Q: What does r2SCAN+rVV10 give for Al1 Cu1 Ti2 (No. 123)?
A: The volume is 14.8 Å³ per atom.

Task: estimate the LDA result for rocksalt lead selenide.
Answer: volume 27.4 Å³ per atom
In experiments on PbSe (Fm-3m), the volume is 28.67 Å³/atom (298 K, diffraction).

Task: estimate the TM result for As2 S6 Sn3 (No. 147).
Answer: volume 24.6 Å³ per atom

Task: estimate the HSE06 result for trigonal barium disilicide.
Answer: volume 25.4 Å³ per atom
Experimentally, BaSi2 (P-3m1) has a volume of 25.20 Å³/atom (diffraction).

Q: What does SevenNet-l3i5 (machine-learned potential) give for Li2 Sr2 Te5 Th1 (No. 12)?
A: The volume is 32.6 Å³ per atom.

Task: estimate the MS-PBEl result for AuSnSb (P3m1) (at 6 GPa).
Answer: volume 22.9 Å³ per atom

Q: What does PBEsol give for Ir3Ge (I4/mcm)?
A: The volume is 14.1 Å³ per atom.

Task: estimate the BEEF-vdW result for Lu1 O4 Sb1 (No. 15).
Answer: volume 12.5 Å³ per atom

Task: estimate the PET-OMat-S (machine-learned potential) result for Al1 In1 Ni2 Pd2 Ti2 (No. 115).
Answer: volume 14.9 Å³ per atom

Task: estimate the PBEsol+SOC result for rocksalt tin telluride (+2% equibiaxial strain in (111)).
Answer: volume 31.6 Å³ per atom
In experiments on unstrained SnTe (Fm-3m), the volume is 31.55 Å³/atom (diffraction).

Q: What does r2SCAN give for gallium niobate (GaNbO<sub>4</sub>) (No. 12)?
A: The volume is 12.5 Å³ per atom.
In experiments on GaNbO4 (C2), the volume is 12.59 Å³/atom (diffraction).

Q: What does MS-B86bl give for La1 Sc1 Se2 (No. 123)?
A: The volume is 25.1 Å³ per atom.